Computed values

We ran r²SCAN on orthorhombic Cu₂SrGeSe₄ in Ama2 and found that its incompressibility is 47 GPa. When monoclinic InMg₂SbN₄ in Pc (temperature: 300) is calculated with Boltzmann equation in the hybrid HSE06, the orientationally averaged κph at room temperature from the BTE with HSE06 force constants is 39.13 W/mK, the HSE06 lattice thermal conductivity along the least conductive direction at room temperature is 35.16 W/mK, the κph anisotropy ratio (max/min, 300 K, HSE06-BTE) is 1.23, the HSE06 mean relative line width of the phonon modes at room temperature from the Peierls-Boltzmann equation is 0.43 % and the wave-like tunneling fraction of κL at room temperature from the Boltzmann transport equation with HSE06 is 0.27 %. As measured, Pd7Se2 (P21/c) has a volume of 15.45 Å³/atom (diffraction). When monoclinic Pd₇Se₂ (palladium selenide) in P2₁/c is calculated with r²SCAN, the volume is 15.8 A^3/atom. We ran r²SCAN on the (20-21) surface of hexagonal Hf₃GeC₂ in P6₃/mmc and found that its surface energy γ is 2.17 J/m². We ran r²SCAN on trigonal AlSiO₃ in P-31m and found that its ρ is 3.03 g/cc, its decomposition energy ΔEd (compound minus competing phases) is 246 meV/atom and its cohesive energy is 6.13 eV atom⁻¹. When rhombohedral InGeTe₂ in R-3m is calculated with r²SCAN+rVV10, the ρ is 6.60 g/cc, the decomposition energy ΔEd (compound minus competing phases) is 91 meV/atom, the cohesive energy is 3.12 eV atom⁻¹ and the Fermi-level density of states is 0.38 per eV per atom. We ran r²SCAN on hexagonal TbCo₄B (terbium cobalt boride) in P6/mmm and found that its formation energy is -0.22 eV atom⁻¹. When the (0001) surface of K2TiF6 in P-3m1 is calculated with r²SCAN+U+rVV10, the surface energy γ is 0.30 J/m². When Ca2Pt3Al9 in Cmcm is calculated with r²SCAN, the formation energy is -0.87 eV atom⁻¹. We ran r²SCAN on Mn6Co5Ge in P3m1 and found that its ρ is 8.04 g/cc, its decomposition energy ΔEd (compound minus competing phases) is 56 meV/atom, its cohesive energy is 4.09 eV atom⁻¹ and its Fermi-level density of states is 0.43 per eV per atom. In experiments on ZnSiAs2 (I-42d), the thermal conductivity is 0.14 W/(cm K) (300 K). When chalcopyrite zinc silicon arsenide (temperature: 300) is calculated with Boltzmann equation in PET-MAD, on a structure that the potential relaxed and DFT didn't, the relative coherence contribution to the lattice thermal conductivity at room temperature (BTE, machine-learned potential) is 0.72 %, the Γ_4ph/Γ_total of heat-carrying modes (300 K, BTE, ML potential) is 9.6 %, the phonon mean free path at which the normalized cumulative κL reaches 0.5 (BTE with an MLFF, T = 300 K) is 238.1 nm, the BTE-calculated a-axis lattice thermal conductivity κL at room temperature using a machine learning potential (MLP) is 25.40 W/mK, the MLIP-based phonon thermal conductivity in the b direction at room temperature from Boltzmann transport theory is 25.40 W/mK and the c-axis lattice thermal conductivity at room temperature from the Boltzmann transport equation with a machine-learned potential is 22.95 W/mK. When triclinic Sr₁₆V₈O₃₁ (strontium vanadium oxide) in P1 is calculated with r²SCAN+U, the formation energy is -2.98 eV atom⁻¹.